We ran PBEsol on HgZnSSe (space group P3m1) (-3.6% biaxial strain in the (10-10) plane) and found that its volume is 23.1 Å³ per atom.
We ran PBEsol on TaOS (space group Cmmm) and found that its volume is 15.1 Å³ per atom.
We ran PET-OMat-S+D3(BJ) (machine-learned potential) on YSc3AlN5 (space group Cm) (-0.5% biaxial strain in the (010) plane) and found that its volume is 11.3 Å³ per atom.
We ran r2SCAN on Ti$_{3}$V$_{2}$N$_{5}$ (space group R-3m) and found that its volume is 9.2 Å³ per atom.
We ran PET-MAD-S 1.6+D3(BJ) (machine-learned potential) on 2H-AgGaO2 (space group P63/mmc) (-3.6% biaxial strain in the (0001) plane) and found that its volume is 11.1 Å³ per atom. When unstrained AgGaO2 (Pna21) is measured, the volume is 13.59 Å³/atom (293 K, diffraction).
When L1₁-ordered PtCu is calculated with LDA, the volume is 13.1 Å³ per atom.
When Cd$_{2}$Zn$_{3}$Se$_{2}$Te$_{3}$ (space group Cm) is calculated with r2SCAN, the volume is 28.6 Å³ per atom.
We ran PBEsol on RuPt$_{2}$NiSi$_{4}$ (space group Pm) and found that its volume is 13.8 Å³ per atom.
We ran PET-OMAD-S (machine-learned potential) on YTaO4 (space group C2/m) and found that its volume is 15.1 Å³ per atom. When YTaO4 (P2/c) is measured, the volume is 12.21 Å³/atom (diffraction).
When WCoAl (space group P3$_{1}$12) is calculated with LDA, the volume is 12.9 Å³ per atom.
We ran PBE on fluorite-type PtIn$_{2}$ and found that its volume is 22.6 Å³ per atom. As measured, it has a volume of 21.48 Å³/atom (diffraction).
We ran r2SCAN on Hf2SnSiO8 (space group I-4m2) and found that its volume is 11.9 Å³ per atom.
When Pd$_{5}$NiSi$_{3}$ (space group Amm2) is calculated with MACE-MPA-0 (machine-learned potential), the volume is 14.0 Å³ per atom.
When BaCaHf$_{2}$O$_{6}$ (space group P4/mmm) is calculated with PBE, the volume is 14.3 Å³ per atom.
We ran PBE on InAlPSb (space group R3m) (+2% uniaxial strain along [11-20]) and found that its volume is 28.5 Å³ per atom.
When WMo$_{6}$ (space group Fmmm) is calculated with r²SCAN+rVV10, the volume is 15.6 Å³ per atom.
We ran r2SCAN on MgCd$_{2}$ZnS$_{4}$ (space group P3m1) (+1% uniaxial strain along [1-100]) and found that its volume is 23.3 Å³ per atom.
We ran r2SCAN on paraelectric lithium tantalate (at 4 GPa) and found that its volume is 10.4 Å³ per atom. In experiments on LiTaO3 (R3c) at ambient pressure, the volume is 10.56 Å³/atom (diffraction).
We ran PBEsol on CdFeCr4S8 (space group F-43m) (remark: not the ground state) and found that its volume is 17.9 Å³ per atom.
We ran PBEsol on InGaAl2O6 (space group R3, no. 146) and found that its volume is 9.8 Å³ per atom.
When ScVAs$_{2}$Br$_{2}$ (space group Pm) is calculated with PET-OMAD-S+D3(BJ) (machine-learned potential), the volume is 20.9 Å³ per atom.
When rock-salt ScS (space group Fm-3m) is calculated with PET-OMat-S (machine-learned potential), the volume is 17.8 Å³ per atom. Experiment gives it a volume of 17.23 Å³/atom (diffraction).
We ran PBE on rock-salt sodium bromide (space group Fm-3m) (-1.5% biaxial strain in the (111) plane) and found that its volume is 26.8 Å³ per atom. Experiment gives unstrained NaBr (Fm-3m) a volume of 26.64 Å³/atom (diffraction).
We ran PBE on B1 potassium fluoride and found that its volume is 19.8 Å³ per atom. In the lab, it shows a volume of 19.11 Å³/atom (diffraction).